HeLaOBr (P4/nmm) by r2SCAN+rVV10 => compression modulus 15 GPa
AlPO4 (P-1) by r2SCAN+rVV10 => compression modulus 28 GPa [lab value: AlPO4 (berlinite, P3121): bulk modulus 36 GPa (single crystal, isothermal, pressure derivative assumed 4, static compression)]
MoCrBH (P4/mbm), spin-paired calculation by r2SCAN meta-GGA => compression modulus 292 GPa
Li2MoSiO5 (P4/nmm), spin-paired calculation by r2SCAN meta-GGA => compression modulus 109 GPa
Li2CO3 (C2) by r2SCAN meta-GGA => compression modulus 41 GPa [lab value: Li2CO3 (C2/c): bulk modulus 31.5 GPa (powder, high-pressure neutron diffraction)]
WSi4ON6 (P-6m2) by r2SCAN+rVV10 => compression modulus 122 GPa
Y2TiB4N (P63/mmc) by r2SCAN meta-GGA => compression modulus 193 GPa
MgAl2O4 spinel by DFT (PBE) => compression modulus 181 GPa [lab value: bulk modulus 194 GPa (spinel, high-pressure structure study)]